Within PBEsol, PbFCl-type BaFBr is found to have a volume of 24.4 A^3/atom. In experiments on BaFBr (P4/nmm), the volume is 25.20 Å³/atom (diffraction).
SnNiAg2 in P4/nmm was studied in PBEsol, where its volume equals 16.1 A^3/atom.
Within PBEsol, Ba5As3H in P63/mcm is found to have a volume of 31.7 A^3/atom.
WZrN2 in P-3m1 was studied in PET-OMat-S (machine-learned potential), where its volume equals 11.2 A^3/atom.
zinc-blende AlP in F-43m (+1.2% uniaxial strain along [110]) was studied in GFN1-xTB (tight binding), where its volume equals 21.6 A^3/atom.
MgZn3O4 in P3m1 (+2.4% biaxial strain in the (11-20) plane) was studied in PET-OMat-S (machine-learned potential), where its volume equals 12.7 A^3/atom.
Within LDA, ordered Si0.5Ge0.5 in P63/mmc is found to have a volume of 17.2 A^3/atom.
Within r2SCAN, L12 Ni3Si is found to have a volume of 10.4 A^3/atom.
InTlSeTe in Ima2 (biaxially strained by -2% in the (010) plane) was studied in PBEsol, where its volume equals 28.6 A^3/atom.
Within PBE, TlGaF4 in I-4m2 is found to have a volume of 19.0 A^3/atom.
Sc3AlN4 in C2/m was studied in PET-OMat-S+D3(BJ) (machine-learned potential), where its volume equals 10.6 A^3/atom.
anticotunnite Cs2Se (initial structure: Pnma) was studied in PBEsol, where its volume equals 42.7 A^3/atom.